Formula  Space group  Case  observed  Method  Calculated band gap [eV]
zinc-blende ZnS  -  -  band gap 3.7 eV (295 K, optical transmission)  PW91  2.2
Al2Zr4CN  P-3m1, #164  -  -  r²SCAN  0.0
lead diselenide  P42/mnm, #136  -  -  r²SCAN  0.0
strontium selenide  Fm-3m, #225  at the lattice parameters of SrS  unstrained SrSe (Fm-3m): band gap 3.81 eV (single crystal, optical spectra)  HSE06@PBE  2.8
WNbSi4  P4/mmm, #123  -  -  PBEsol  0.0
GaBAs2  P-4m2  -  -  SCAN  0.6
rock-salt strontium sulfide  Fm-3m, #225  at 3 gigapascals  SrS (Fm-3m) at ambient pressure: band gap 4.1 eV (298 K)  PBEsol  2.2
titanium nitride  -  -  band gap 0 eV (rock-salt (B1), a metal, no gap)  r²SCAN  0.0
zinc-blende beryllium telluride  -  -  band gap 2.8 eV (zinc blende, 300 K, indirect, optical reflection)  GW (G0W0 from PBEsol)  2.6
KCsBr2  P4/mmm, #123  -  -  PBE+D3  4.3
sinoite (disilicon dinitride oxide)  -  at 8 gigapascals  -  HSE06@PBE  7.0
Sc2GaN3  Immm  -  -  HSEsol  1.9